First-principles data

Calculations on CdHgZnS3 in Imm2 with revPBE yield a calculated smallest direct gap of 0.801 eV.

With SCAN, we obtain for SiGe in No. 40 (+1.6% uniaxial strain along [100], other dimensions held) a calculated smallest direct gap of 0.652 eV.

Calculations on ZnGeCSe in No. 24 with GGA-PBE (remark: doubtful: the gap is so narrow that the bands may be crossed or inverted) yield a calculated smallest direct gap of 0.841 eV.

With PBE0, we obtain for NbIr$_2$BiS$_8$ in No. 31 (+2% biaxial strain in the (001) plane) (remark: doubtful: the step to a band edge, which was taken from another method's bands, may not hold here) a calculated smallest direct gap of 1.381 eV.

With HSE06@PBE, we obtain for antifluorite Rb$_2$S in No. 225 (at 1.5 GPa) a calculated smallest direct gap of 3.496 eV.

Calculations on Mo$_2$SSe$_3$ in No. 156 with HSE yield a calculated smallest direct gap of 1.374 eV.

Calculations on Sc$_2$BeP$_2$S in No. 187 (at 6 GPa) with revPBE (remark: doubtful: the gap is so narrow that the bands may be crossed or inverted) yield a calculated smallest direct gap of 0.950 eV.

With B3LYP, we obtain for PbF$_2$ in No. 19 (+6.75% shear strain between [100] and [010]) a calculated smallest direct gap of 5.921 eV. Experiment gives unstrained PbF2 (CaF2 type, Fm-3m) a band gap of 5.0 eV (approximate).

Calculations on SnTiBa$_2$O$_6$ in No. 123 with GGA-PBEsol yield a calculated smallest direct gap of 1.973 eV.

With GW (G₀W₀@PBE), we obtain for B1 RbCl (+1.5% biaxial strain in the (001) plane) a calculated smallest direct gap of 7.673 eV. Experiment gives unstrained RbCl (rocksalt, Fm-3m) a band gap of 8.2 eV (80 K, direct, Γ15(3/2)-Γ1 interband threshold, optical absorption).

With PBE0, we obtain for SnSi$_4$C$_5$ in No. 119 a calculated smallest direct gap of 2.790 eV.

With B3LYP, we obtain for Zn$_2$TeS in No. 8 a calculated smallest direct gap of 2.750 eV.

Calculations on MgO (-1.5% uniaxial strain along [111]) with GGA-PBE yield a calculated smallest direct gap of 4.498 eV. As measured, unstrained MgO (Fm-3m) has a band gap of 7.8 eV.

Calculations on 4H-SiC (+0.8% uniaxial strain along [1-100]) with PBE0@PBE yield a calculated smallest direct gap of 5.040 eV. In the lab, unstrained SiC (3C, F-43m) shows a smallest direct gap of 6.0 eV (298 K).

Calculations on Sc$_2$InLaO$_6$ in No. 146 with GGA-PBEsol yield a calculated smallest direct gap of 3.164 eV.

Calculations on B2 CsCl (+1.5% biaxial strain in the (111) plane) with GGA-PBE yield a calculated smallest direct gap of 4.952 eV. Experiment gives unstrained CsCl (Pm-3m) a band gap of 8.2 eV.